At the DFT (LDA) level, the (11-20) surface plane of InGaZnO4 [R3m] (4.9 Å film) (remark: doubtful: the cells may differ in a second way, such as a distortion that only some of them made, so their differences needn't come from the stated change) shows an electron affinity of 4.92 eV.

According to DFT (PBE), LaBr2Cl [Pm] has a volume of 30.5 Å³/atom.

At the DFT (PBE) level, TiHfCN [R3m] shows a density of states within about 0.4 eV of the Fermi level of 0.274 states/eV per atom.

At the PBE+D3(BJ) level, a neutral Se monovacancy (site 1 of 2) in Ti3Se4Te2 [P-3m1] (36-atom cell) (remark: doubtful) shows a density of states within about 0.4 eV of the Fermi level of 0.552 states/eV per atom.

According to DFT (LDA), the (010) surface plane of TiMoAl6 [C2/m] (5.7 Å film) has a work function of 4.53 eV.

At the optB86b-vdW level, a neutral Sn monovacancy (site 3 of 3) in ordered Sn0.3Si0.7 [Cm] (30-atom cell, Sn-rich) (remark: doubtful: it includes the strain energy of another functional's geometry) shows a formation energy of 2.15 eV.

According to DFT (PBEsol), delta-MoN [P63mc] has a lattice constant a of 5.682 Å and a lattice constant c of 5.631 Å. Experiment gives it a = 5.725, c = 5.608 Å (hexagonal, N superlattice).

According to MACE-MPA-0 (machine-learned potential), a neutral Ti antisite on the W site in TiW [Pm-3m] (32-atom cell, Ti-rich) has a formation energy of 0.06 eV.

According to DFT (r2SCAN), antifluorite K2S has a volume of 33.9 Å³/atom. When it is measured, the volume is 33.65 Å³/atom (diffraction).

At the DFT (PBE) level, the (010) surface plane of PbSi2Ge3 [Imm2] (12.2 Å film) (remark: doubtful: it includes the strain energy of another functional's geometry) shows a surface energy of 0.91 J/m2.

According to HSE06@PBE, the (010) surface plane of SiO2 [Cc] (4.4 Å film) has a computed smallest direct gap of 7.249 eV. Experimentally, bulk SiO2 (P42/mnm) has an optical gap of 8.75 eV (single crystal, 290 K, optical absorption threshold).

At the WC level, a 2D sheet of HfSiTe (under +0.5% of biaxial strain in its plane) (remark: doubtful) shows a density of states within about 0.4 eV of the Fermi level of 0.273 states/eV per atom.

At the PET-OMAD-S (machine-learned potential) level, the (010) surface plane of LiBC5 [Amm2] (3.8 Å film) shows a surface energy of 3.71 J/m2.

According to DFT (PBE), the (100) surface plane of VCoSi [Pnma] (11.9 Å film) has a work function of 4.83 eV.

At the DFT (PBEsol) level, the (10-10) surface of ZnTe [P6422] (6.2 Å film) shows an electron affinity of 3.79 eV. When ZnTe (F-43m) is measured, the electron affinity is 3.53 eV.

At the SevenNet-0 (machine-learned potential) level, Hf2CSi [Imm2] shows a formation energy of -0.43 eV/atom.

At the DFT (PBEsol) level, Ag at the Mn position in MnAl2Te4 [Fmm2] (1 in 4) (remark: doubtful: the moment doesn't fit the electron count, so bands are partly filled on this k-mesh) shows a computed widest gap near the Fermi level of 0.334 eV and a computed gap between filled and empty levels of 0.000 eV.

According to DFT (PBE), ScAlO3 [C2/m] has a shortest distance between two atoms of 1.807 Å.

According to DFT (PBE), Ni at the Pt position in L12 YPt3 (1 in 24) (remark: doubtful: it includes the strain energy of another functional's geometry) has a substitution energy of 0.87 eV.

At the DFT (PBEsol) level, the (010) surface plane of Sc2TiSiO7 [Cm] (8.7 Å film) shows an electron affinity of 2.50 eV.

At the DFT (PBE) level, Pb at the In position in CuPt-ordered In0.5Al0.5P (1 in 7) shows a substitution energy of 1.63 eV.

At the SCAN level, ordered Mg0.5Zn0.5SiO3 [R3] (remark: doubtful: it includes the strain energy of another functional's geometry) shows an energy of mixing from ZnSiO3 and MgSiO3 in the R-3 structure of -4.290 meV/atom.

According to DFT (PBEsol), Hf2ZrAl [Pmm2] has a density of states within about 0.4 eV of the Fermi level of 0.937 states/eV per atom.

According to DFT (PBE), TiWAl6 [C2/m] has a lattice constant a of 9.283 Å, a lattice constant b of 3.804 Å and a lattice constant c of 7.677 Å.

According to MACE-MPA-0 (machine-learned potential), a neutral P antisite on the Zn site in HgZn2Sn3P6 [P-4m2] (24-atom cell, from the pure elements) has a formation energy of 1.80 eV.

At the DFT (PBE) level, the (100) surface plane of HfWO4 [P21] (14.9 Å film) shows a mean distance to the nearest neighbour of 2.036 Å, a distance between the film's outermost nuclei of 14.09 Å and a shortest distance between two atoms of 1.903 Å.

According to DFT (PBEsol), the (001) surface plane of α-Cr (8.5 Å film) (remark: doubtful) has a computed band gap of 0.00 eV. Measurements on bulk Cr (Im-3m) find a band gap of 0 eV (a metal, no gap).

At the PBE+D3(BJ) level, a neutral Ga monovacancy (site 1 of 4) in ordered Ga0.8Al0.2As [R3m] (40-atom cell) shows a computed widest gap near the Fermi level of 0.626 eV and a computed gap between filled and empty levels of 0.000 eV. As measured, Ga0.8Al0.2As (alloy, F-43m) has a band gap of 1.7 eV (film, host layers of quantum well solar cell).

At the PET-MAD-S 1.6 (machine-learned potential) level, the (100) surface of PtGeSe [Pca21] (12.0 Å film) shows a surface energy of 1.04 J/m2.

At the hybrid DFT (HSE06) level, a 2D sheet of ZrSnSe3S (remark: doubtful: it includes the strain energy of another functional's geometry) shows an energy of mixing from ZrSnS4 and ZrSnSe4 as such sheets of -7.234 meV/atom.

According to rev-vdW-DF2, the (010) surface plane of InGa2N3 [Imm2] (10.0 Å film) has an electron affinity of 5.28 eV.

At the DFT (PBE) level, the (001) surface plane of B1 PbTe (12.9 Å film) (remark: doubtful: it includes the strain energy of another functional's geometry) shows a surface energy of 0.13 J/m2.